Compound & Symmetry & Case & experiment & Functional & Remark & Result \\
\hline
ordered Hf0.5Zr0.5Cl4 & P2 & - & - & rev-vdW-DF2 & doubtful & orientationally averaged effective hole mass (harmonic average) 1.953 m_e \\
2H-WSe2 & P63/mmc & - & WSe2 (1H monolayer, P63/mmc): hole mass = 0.4 m_e (monolayer, doped, scanning SET compressibility) & GFN1-xTB (tight binding) & - & orientationally averaged effective hole mass (harmonic average) 0.771 m_e \\
aluminum bismuth iron oxide AlBiFe2O6 & R3 & ε_[0001] = +1.5%, uniaxial & - & GGA-PBEsol & - & orientationally averaged effective hole mass (harmonic average) 1.694 m_e; maximum local spin moment 3.649 μB; strain energy 1.021 meV/atom; stress along the uniaxial loading direction (positive for tension) 2.214 GPa \\
cubic BAs & F-43m & - & - & WC & - & orientationally averaged effective hole mass (harmonic average) 0.229 m_e \\
Cd4Zn2S3Se3 & P3m1 & applied [11-20]–[0001] shear of +1.5% & - & GGA-PBEsol & - & orientationally averaged effective hole mass (harmonic average) 0.274 m_e; strain energy 0.284 meV/atom; σ_shear 0.247 GPa \\
TiO2 & P6222 & - & TiO2 (anatase, I41/amd): hole mass = 0.8 m_e & optB88-vdW & doubtful & orientationally averaged effective hole mass (harmonic average) 1.708 m_e \\
MgAg2SiO4 & I-4 & - & - & GGA-PBEsol & doubtful & orientationally averaged effective hole mass (harmonic average) 2.284 m_e \\
MgGeO2 & P4/nmm & - & - & GGA-PBEsol & doubtful & orientationally averaged effective hole mass (harmonic average) 1.293 m_e \\
hafnium zirconium oxide HfZr2O6 & C2 & ε_[100] = +1.2%, uniaxial & - & GGA-PBEsol & doubtful & orientationally averaged effective hole mass (harmonic average) 2.111 m_e \\
HgBe2SeTe2 & I-4m2 & - & - & GGA-PBE & - & orientationally averaged effective hole mass (harmonic average) 0.206 m_e; isotropic shear modulus μ (Hill approximation) 27.10 GPa; Young's modulus E in the Hill approximation 69.29 GPa; elastic modulus C11 91.35 GPa; elastic modulus C12 22.97 GPa \\
ordered Hf0.25Ti0.75O2 & C222 & at 8 gigapascals & - & GFN1-xTB (tight binding) & doubtful & orientationally averaged effective hole mass (harmonic average) 2.818 m_e \\
lithium magnesium tantalum oxide Li2MgTa2O7 & I4/mmm & - & - & GGA-PBEsol & doubtful & orientationally averaged effective hole mass (harmonic average) 1.834 m_e \\
Sb2Se3 (antimony selenide) & Pnma & ε_[001] = -1.5%, uniaxial & - & PBE+D3(BJ) & - & orientationally averaged effective hole mass (harmonic average) 0.385 m_e; strain energy 0.929 meV/atom; stress along the uniaxial loading direction (positive for tension) -0.731 GPa \\
cubic cesium germanium bromide & - & - & - & PBEsol+D3 & doubtful: the gap is so narrow that the bands may be inverted & orientationally averaged effective hole mass (harmonic average) 0.025 m_e \\
SnCO4 & I-4 & - & - & GGA-PBE & doubtful & orientationally averaged effective hole mass (harmonic average) 3.255 m_e \\
ScNbO4 (scandium niobate) & P-4m2 & - & - & GGA-PBE & - & orientationally averaged effective hole mass (harmonic average) 1.372 m_e \\